Simulation summary

compound, space group, case, theory, remark, result, expt.
rhombohedral BaBiO3, R-3, +3.38% shear strain between [1-100] and [0001], HSE, "doubtful: the cells may differ in a second way, such as a distortion that only some of them made, so their differences needn't come from the stated change", calculated lowest direct bandgap 2.075 eV; elastic strain energy 1.675 meV/atom; shear stress σs 1.453 GPa, -
B₂CSe, I4̄2d, on the lattice of B2CS, LDA, -, calculated lowest direct bandgap 0.527 eV, -
LuFClI, R3m, -, HSE06+D3(BJ), -, calculated lowest direct bandgap 3.963 eV; arithmetic mean of the Voigt and Reuss shear moduli 18.16 GPa; VRH Young's modulus 46.86 GPa; elastic constant C11 109.8 GPa; elastic constant C12 52.93 GPa; elastic constant C13 10.56 GPa, -
zinc vanadium oxide (ZnV₂O₆), Amm2, +1% biaxial strain in the (001) plane, EV93, -, calculated lowest direct bandgap 1.796 eV, "unstrained ZnV2O6 (C2/m): smallest direct gap = 2.6 eV (powder, diffuse reflectance)"
Cd2YSbO6, R3, on the lattice of Cd2YBiO6, M05-2X, -, calculated lowest direct bandgap 6.543 eV, -
InAl2NP2, Imm2, -, HSE, -, calculated lowest direct bandgap 1.777 eV, -
rubidium mercury oxide (Rb₂HgO₂), I4/mmm, -3% biaxial strain in the (110) plane, HSE06@PBE, -, calculated lowest direct bandgap 3.771 eV, -
rubidium potassium bromide (RbK₂Br₃), P3̄m1, on the lattice of RbK2I3, HSE, -, calculated lowest direct bandgap 4.977 eV, -
SnHfO4, Pmmm, -, SG4, -, calculated lowest direct bandgap 2.009 eV, -
strontium tin oxide (Sr₂SnO₄), Cmce, at 2.5 GPa, r2SCANh+SOC, -, calculated lowest direct bandgap 4.858 eV, "Sr2SnO4 (Cmce) at ambient pressure: optical gap = 4.6 eV (roughly, at an unstated temperature, by optical absorption)"
orthorhombic tridymite (SiO2), C2221, +1.6% uniaxial strain along [100], r²SCAN, -, calculated lowest direct bandgap 6.294 eV, "unstrained SiO2 (P42/mnm): optical gap = 8.75 eV (single crystal, 290 K, optical absorption threshold)"
cesium lithium indium fluoride (Cs₂LiInF₆), P3̄m1, +2.25% shear strain between [11-20] and [0001], HSE, -, calculated lowest direct bandgap 7.718 eV; elastic strain energy 0.096 meV/atom; shear stress σs 0.071 GPa, -
MgBa₂S₂Br₂, I4/mmm, -2% biaxial strain in the (100) plane, r2SCANh, -, calculated lowest direct bandgap 3.839 eV, -
barium calcium telluride (BaCaTe₂), R3̄m, -, r²SCAN, -, calculated lowest direct bandgap 2.561 eV, -
alpha-Cs₃Sb₂Cl₉, P3̄m1, -, MS-PBEl, -, calculated lowest direct bandgap 2.771 eV, "Cs3Sb2Cl9 (orthorhombic beta phase, Pnma): optical gap = 2.98 eV (UV-vis diffuse reflectance)"
TlCs₄I₄Cl, I4, -, DD-RSH-CAM, -, calculated lowest direct bandgap 6.160 eV, -